Calculations on Cr₄TaTi (space group #216) with MACE-MPA-0 (machine-learned potential) yield a volume of 14 Å³ per atom.
With DFT-LDA, we obtain for Bi₅Ti₂O₁₂ (space group #12) a volume of 14 Å³ per atom.
With r²SCAN, we obtain for NbSi₅C₆ (space group #156) a volume of 11 Å³ per atom.
With DFT-LDA, we obtain for Bi₂NbTaO₁₀ (space group #38) a volume of 18 Å³ per atom.
With r²SCAN, we obtain for Cu₂NiSc₃ (space group #65) a volume of 16 Å³ per atom.
With r2SCAN+SOC, we obtain for RuNbZrC (space group #186) a volume of 15 Å³ per atom.
Calculations on Ag₃NaSiSe₄ (space group #215) with SCAN yield a volume of 29 Å³ per atom.
Calculations on Ba3Ga2WO9 (space group P-3m1) with GGA-PBEsol yield a volume of 13 Å³ per atom.
Calculations on Cd3SnSe4 (space group I-42m) with mBEEF yield a volume of 31 Å³ per atom.
With r2SCAN+D3(BJ), we obtain for TiAu₂Li₂S₄ (space group #121) a volume of 20 Å³ per atom.
With MACE-MPA-0 (machine-learned potential), we obtain for Sc₂MgC (space group #166) a volume of 19 Å³ per atom.
With PET-MAD-S 1.6 (machine-learned potential), we obtain for Pt₃K₂Te₄ (space group #69) a volume of 31 Å³ per atom.
Calculations on ordered Mg₀.₈Zn₀.₂Se (space group #160) with PET-OMat-S (machine-learned potential) yield a volume of 26 Å³ per atom.
With r²SCAN, we obtain for GaAl₃In₂As₄P₂ (space group #8) (under an applied pressure of 1 GPa) a volume of 23 Å³ per atom.
With HSE06+D3, we obtain for H (space group #194) (under an applied pressure of 1 GPa) (remark: doubtful: two programs disagree under rVV10) a volume of 9 Å³ per atom.
Calculations on Pb₆S₂TeSe₃ (space group #8) with HSE yield a volume of 29 Å³ per atom.
With AM05, we obtain for NaC2S2 (space group C2/m) a volume of 23 Å³ per atom.
With r2SCAN+rVV10, we obtain for Y2RuNiZn (space group Imm2) (-1% biaxial strain in the (001) plane) a volume of 19 Å³ per atom.
With HSE, we obtain for Cr₂FeS₄ (space group #12) (under an applied pressure of 6 GPa) a volume of 13 Å³ per atom. In experiments on Cr2FeS4 (Fd-3m) at ambient pressure, the volume is 17.85 Å³/atom (diffraction).
Calculations on La₃SbBiAs (space group #15) (under an applied pressure of 1.5 GPa) with r²SCAN yield a volume of 33 Å³ per atom.
With HSE, we obtain for cubic InN a volume of 15 Å³ per atom. Measurements on InN (P63mc) find a volume of 15.39 Å³/atom (diffraction).
Calculations on AlGa₂InSbP₃ (space group #6) with r²SCAN yield a volume of 24 Å³ per atom.
With GGA-PBEsol, we obtain for PtPb₄S₄Se (space group #166) a volume of 24 Å³ per atom.
Calculations on CaMgS₂ (space group #166) with DFT-LDA yield a volume of 19 Å³ per atom.
Calculations on Hg₃K₃Rb₃Te₂Se (space group #44) (under an applied pressure of 3 GPa) with SevenNet-l3i5+D3(BJ) (machine-learned potential) (remark: doubtful: it relaxed to a cell whose proportions differ from the given one's by over 8%) yield a volume of 31 Å³ per atom.
With GGA-PBEsol, we obtain for RhPtSi (space group F-43m) a volume of 15 Å³ per atom.
Calculations on Hf2RhAu3 (space group P4mm) (+1% uniaxial strain along [110]) with r²SCAN yield a volume of 18 Å³ per atom.
Calculations on SrCu2Al (space group C2/m) with MACE-MPA-0 (machine-learned potential) yield a volume of 22 Å³ per atom.
Calculations on Be₂HgCd₂S₅ (space group #160) with SevenNet-0+D3(BJ) (machine-learned potential) yield a volume of 21 Å³ per atom.
With GGA-PBEsol, we obtain for Cs3Au3P2 (space group R-3m) (+1.5% uniaxial strain along [11-20]) a volume of 31 Å³ per atom.
Calculations on Lu₆SeS₁₂ (space group #148) with r²SCAN yield a volume of 22 Å³ per atom.
Calculations on In4NPAs2 (space group P3m1) (+3% biaxial strain in the (10-10) plane) with r²SCAN yield a volume of 25 Å³ per atom.